Q: What does r²SCAN give for O1 Zr2 (P3̄1m, No. 162)?
A: The elongation of the equilibrium shape is 1, the flatness of the equilibrium shape is 1.04, the share of the equilibrium shape on its main form of face is 41 %, the mean surface energy of the equilibrium shape is 1.78 J/m², the formation energy of a 5 nm particle is -1.761 eV per atom and the sphericity of the equilibrium shape is 0.94.

Q: What does HSE06 give for Co1 P3 Si3 (P2₁, No. 4)?
A: The calculated least direct gap is 2.07 eV.
In experiments on Co1 P3 Si3 (P21), the smallest direct gap is 1.63 eV (powder, diffuse reflectance).